Computed values

Within PBE, IrCoNi2Si4 (space group Pm) (+1.2% biaxial strain in the (001) plane) is found to have a V/N of 13 Å³ per atom.

CuGeSb2S5 (space group P3m1) (+1% biaxial strain in the (0001) plane) was studied in rev-vdW-DF2, where its V/N equals 21 Å³ per atom.

CuHgMg (space group Imma) was studied in PBE, where its calculated band gap equals 0.0 eV.

Within r2SCAN, CsCl-type HgLu (space group Pm3̄m) is found to have a V/N of 24 Å³ per atom. When it is measured, the volume is 23.46 Å³/atom (diffraction).

Within SevenNet-l3i5 (machine-learned potential), Ga₂Co₃Fe₃ (space group R3̄m) (remark: not the ground state) is found to have a lowest ω_opt(Γ) (< 0 if imaginary) of 81.69 cm^-1.

Within WC, NiCoGeSi (space group Pmm2) (biaxially strained by +2.4% in the (010) plane, cell otherwise fixed) is found to have a N(E) within ~0.2 eV of EF of 0.451 states/eV per atom, an average band velocity magnitude at EF of 3.437 10⁵ m/s, an electron spin polarization in an energy window around EF of -40.98 % and a largest local magnetic moment (spin contribution) of 0.366 Bohr magnetons.

An atomically thin sheet of TiMnO₂Br₂ was studied in PBEsol, where its magnetic moment equals 0.8 μB per atom.

W2MoO9 (space group Cmmm) was studied in HSE06@PBE, where its calculated band gap equals 1.9 eV.

Within rev-vdW-DF2, FeZnTe2 (space group P-4m2) (+1.2% biaxial strain in the (001) plane) is found to have a V/N of 25 Å³ per atom.

SnMoTe4 (space group P2/m) was studied in optB88-vdW, where its ΔEf equals -0.1 eV/atom.

RbCsO (space group F4̄3m) ((001)-plane biaxial strain: -1%) was studied in SevenNet-l3i5 (machine-learned potential), where its elastic strain energy equals 1.104 meV per atom and its avg. in-plane stress (+ = tension) equals -0.619 GPa.

Within CHGNet 0.3.0+D3(BJ) (machine-learned potential), InS (space group R3m) (remark: without LO-TO splitting) is found to have a maximum zone-center phonon frequency (no LO-TO splitting) of 235 cm^-1. When InS (Pnnm) is measured, the highest zone-centre phonon is 317.6 cm⁻¹ (single crystal, 300 K, Raman scattering).

GeSi₃ (space group P3m1) (biaxially strained by +2.4% in the (0001) plane, cell otherwise fixed) was studied in GFN1-xTB (tight binding), where its CBM effective mass equals 0.32 m_0.

Ga₃In₂Ti₃ (space group P6̄m2) was studied in PET-OMat-S (machine-learned potential), where its bulk modulus K equals 78 GPa.

monoclinic AlGaO3 (space group C2/m) was studied in HSE06@PBE, where its calculated band gap equals 5.1 eV. As measured, AlGaO3 (alloy, R-3c) has a band gap of 6.45 eV (film, XPS energy-loss onset).

GeSiN₂O (space group Cc) (+2% strain applied along the [010] axis) was studied in MACE-MPA-0+D3(BJ) (machine-learned potential), where its V/N equals 13 Å³ per atom.